Simulation summary

At the r2SCAN+rVV10 level, MgCoCuZn2As3 in P21/m shows a largest atomic moment of 1.69 μB, a magnetisation of 0.00 T, a size of the spin polarisation at Fermi level of 0.00 % and a lead of parallel spins over the best other order of -16 meV per magnetic atom.

At the r2SCAN meta-GGA level, CaY₅Co₆C₆ in No. 115 shows a largest atomic moment of 1.51 μB, a magnetisation of 0.00 T, a size of the spin polarisation at Fermi level of 0.00 % and a lead of parallel spins over the best other order of -58.7 meV per magnetic atom.

At the r2SCAN meta-GGA level, CaCu2O3 in Pmmn shows a largest atomic moment of 0.51 μB and a magnetisation of 0.00 T. In experiments on it, the ordered moment is 0.2 μB (orthorhombic pseudo-ladder, single crystal, for Cu, neutron diffraction).

At the r2SCAN meta-GGA level, Mn₂HgGa in No. 123 shows a largest atomic moment of 3.79 μB, a magnetisation of 0.00 T, a size of the spin polarisation at Fermi level of 0.00 % and a lead of parallel spins over the best other order of -65 meV per magnetic atom.

At the GGA-PBEsol level, Y₂CoN₂ in No. 139 shows a largest atomic moment of 1.10 μB, a magnetisation of 0.19 T, a size of the spin polarisation at Fermi level of 82 % and a lead of parallel spins over the best other order of 32 meV per magnetic atom.

At the r2SCAN+rVV10 level, CrZrSe3F in P-3m1 shows a largest atomic moment of 3.02 μB, a magnetisation of 0.00 T and a lead of parallel spins over the best other order of -3 meV per magnetic atom.

According to r2SCAN meta-GGA, Ni₂Au in No. 227 (remark: the magnetic order is undecided) has a largest atomic moment of 0.57 μB, a magnetisation of 0.32 T, a size of the spin polarisation at Fermi level of 58 % and a lead of parallel spins over the best other order of 4 meV per magnetic atom.

According to r2SCAN+rVV10, Ta₂SbO₇ in No. 148 (remark: the magnetic order is undecided) has a largest atomic moment of 0.13 μB, a magnetisation of 0.08 T, a size of the spin polarisation at Fermi level of 3 % and a lead of parallel spins over the best other order of 2 meV per magnetic atom.

At the r2SCAN+U level, ZnNi3O4 in I4/mmm shows a largest atomic moment of 1.66 μB, a magnetisation of 0.00 T and a lead of parallel spins over the best other order of -99 meV per magnetic atom.

According to r2SCAN meta-GGA, Sr₂CuTaO₆ in No. 225 has a largest atomic moment of 1.03 μB, a magnetisation of 0.00 T and a lead of parallel spins over the best other order of -117 meV per magnetic atom.

According to r2SCAN+rVV10, CuPt₃CrS₅ in No. 156 has a largest atomic moment of 2.63 μB, a magnetisation of 0.17 T, a size of the spin polarisation at Fermi level of 30 % and a lead of parallel spins over the best other order of 385 meV per magnetic atom.

According to r2SCAN meta-GGA, Co₆Pd₃Se₈ in No. 166 has a largest atomic moment of 1.71 μB, a magnetisation of 0.00 T, a size of the spin polarisation at Fermi level of 0.00 % and a lead of parallel spins over the best other order of -108 meV per magnetic atom.

According to r2SCAN+U, Mg₃NiFe₂Sc₂Mo₄O₁₆ in No. 10 has a largest atomic moment of 3.76 μB, a magnetisation of 0.29 T and a lead of parallel spins over the best other order of -174.3 meV per magnetic atom.

According to r2SCAN meta-GGA, YNbF6 in Fm-3m has a largest atomic moment of 1.02 μB, a magnetisation of 0.00 T and a lead of parallel spins over the best other order of -2 meV per magnetic atom.

At the r2SCAN+U level, Sr₂NiIrO₆ in No. 12 shows a largest atomic moment of 1.69 μB, a magnetisation of 0.00 T and a lead of parallel spins over the best other order of -13 meV per magnetic atom.

According to r2SCAN+rVV10, MgMn2Te3 in I4/mmm has a largest atomic moment of 4.06 μB, a magnetisation of 0.00 T and a lead of parallel spins over the best other order of -447 meV per magnetic atom.

According to r2SCAN+rVV10, CoGaSb₂ in No. 64 has a largest atomic moment of 1.21 μB, a magnetisation of 0.00 T, a size of the spin polarisation at Fermi level of 0.00 % and a lead of parallel spins over the best other order of -20 meV per magnetic atom.

According to r2SCAN meta-GGA, YFe in No. 166 has a largest atomic moment of 2.37 μB, a magnetisation of 0.41 T, a size of the spin polarisation at Fermi level of 28 % and a lead of parallel spins over the best other order of 26.9 meV per magnetic atom.

According to r2SCAN+U+rVV10, YBiCoO6 in Pna21 has a largest atomic moment of 0.92 μB, a magnetisation of 0.00 T and a lead of parallel spins over the best other order of -4 meV per magnetic atom.

According to r2SCAN meta-GGA, MnAlN₂ in No. 122 (remark: the magnetic order is undecided) has a largest atomic moment of 3.08 μB, a magnetisation of 0.00 T and a size of the spin polarisation at Fermi level of 0.00 %.

At the r2SCAN meta-GGA level, Mn3PtSb2 in I-42d shows a largest atomic moment of 4.08 μB, a magnetisation of 0.50 T, a size of the spin polarisation at Fermi level of 58 % and a lead of parallel spins over the best other order of -349.9 meV per magnetic atom.

At the r2SCAN meta-GGA level, Mg2IrO4 in C2/m shows a largest atomic moment of 0.28 μB, a magnetisation of 0.00 T, a size of the spin polarisation at Fermi level of 0.00 % and a lead of parallel spins over the best other order of -15.1 meV per magnetic atom.

At the r2SCAN meta-GGA level, CrTa₁₇N₉ in No. 1 shows a largest atomic moment of 2.50 μB and a lead of parallel spins over the best other order of -42 meV per magnetic atom.

At the r2SCAN+U+rVV10 level, V₂WO₇ in No. 2 shows a largest atomic moment of 0.92 μB, a magnetisation of 0.00 T and a lead of parallel spins over the best other order of -1 meV per magnetic atom.